With linear response in r2SCAN, we obtain for PbPtSr in Pnma, orthorhombic an EPC constant λ calculated with r2SCAN of 0.39.
With DFT-r2SCAN, we obtain for BeGeN2 in P-4m2, tetragonal an effective mass of electrons of 0.41 m_e.
With PBEsol, at 300 K with vibrations, we obtain for Al3ZnCu5 in P-62m, hexagonal a V(300 K) from PBEsol including phonons of 12.89 Å³/atom.
With DFT-r2SCAN, we obtain for CdPd2LuSb2 in R3m, rhombohedral a crystal density of 9.16 g/cm³, a cohesive energy of the solid of 3.85 eV atom⁻¹ and a N(E_F) of 0.288 per eV per atom.
With DFT-PBE, we obtain for AuCu3-type Pt3Y (compare: elements) a volume per atom (PBE) of 17.52 Å³/atom and a formation energy (DFT-PBE) of -0.988 eV atom⁻¹. Experimentally, it has a volume of 16.84 Å³/atom (diffraction) and a formation enthalpy of -347.6 kJ/mol (direct synthesis calorimetry).
With DFT-r2SCAN, we obtain for Na2NiRuAs2 in P21/m an E_form of -0.45 eV atom⁻¹.
With r2SCAN, of the electrons alone, at long wavelengths, we obtain for MoInBiO6 in Pca2_1, orthorhombic a refractive index n of 2.319 and a birefringence δ of 0.097.
Calculations on NaHSe in P2_1/m, monoclinic with r2SCAN+rVV10 yield a crystal density of 3.03 g/cm³, a formation energy with respect to competing phases of -46 meV/atom and a cohesive energy of the solid of 2.76 eV atom⁻¹.
With DFT-PBE, we obtain for PtNi2Si in I4/mcm, tetragonal a crystal density of 11.49 g/cm³, a formation energy with respect to competing phases of -2 meV/atom, a cohesive energy of the solid of 5.41 eV atom⁻¹ and a N(E_F) of 0.28 per eV per atom.
Calculations on B2 YbZn in Pm-3m with DFT-PBEsol yield an electron–phonon coupling constant times mean square phonon energy of 22 meV², an electron-phonon-coupling-weighted log-average phonon energy of 10.4 meV and a μ₀H_c(0 K) of 0 mT.
With DFT-r2SCAN, we obtain for CdHg2 in P6/mmm, hexagonal a crystal density of 11.11 g/cm³, a formation energy with respect to competing phases of 18 meV/atom, a cohesive energy of the solid of 0.65 eV atom⁻¹ and a N(E_F) of 0.31 per eV per atom.
With r2SCAN+D4 with independent particles and r2SCAN+D4's gap, where absorption reaches 1 per μm, we obtain for LuLiC in Pnma, orthorhombic (remark: by direct transitions alone, 0.19 eV above the indirect gap) a photon energy at which the absorption coefficient reaches 1 μm⁻¹ of 1.01 eV.
With DFT-PBEsol, we obtain for Be3Ni4Si3 in Pm, monoclinic a net spin moment of 0.00 μB per atom.
With DFT-r2SCAN, we obtain for Hf3BaP4 in R-3m, rhombohedral a net spin moment of 0.00 μB per atom.
With DFT-r2SCAN, we obtain for Bi2FeZr6 in P-62m, hexagonal a net spin moment of 0.00 μB per atom.
Calculations on PbK2F6 in P-31c, trigonal with DFT-PBEsol yield a calculated band gap of 3.79 eV.
Calculations on Bi2Pd2Ba3S in P6_3/mmc, hexagonal with DFT-r2SCAN yield an ω_p,mid/ω_p,min of 13.9.
With DFT-r2SCAN, we obtain for KNi2S3 in R-3m a net spin moment of 0.00 μB per atom.
With DFT-r2SCAN, we obtain for Rb3BN2 in R-3c, rhombohedral a V/N of 22.0 Å³/atom.
With r2SCAN+U, we obtain for PtNiTl2O6 in R3, rhombohedral an E_form of -0.90 eV atom⁻¹.
With DFT-r2SCAN, we obtain for cubic K3Bi in Fm-3m a crystal density of 3.39 g/cm³ and a formation energy with respect to competing phases of 14 meV/atom. In the lab, K3Bi (P63/mmc) shows a density of 2.98 g/cm³.
With a calculation of effective masses (r2SCAN on HSE06's structure, without spin-orbit coupling), we obtain for TlAsO3 in R-3, rhombohedral a ⟨m_h*⟩ (r²SCAN) of 0.91 m_e, an electron density-of-states effective mass of 0.38 m_e, a lightest principal electron mass of 0.34 m_e, a m*_e along the heaviest axis of 0.42 m_e, an energy separation to the next conduction band at the CBM of 2.22 eV and a hole density-of-states effective mass of 1.77 m_e.
With phonons alone in PBEsol, at 300 K, we obtain for Nb3Sb in Pm-3n, cubic an electron MFP at 300 K of 5.8 nm.
Calculations on Sc2Tc3Ru in P63/mmc with isotropic Eliashberg theory in PBEsol yield a superconducting T_c within the isotropic approximation to Eliashberg theory of 10.3 K.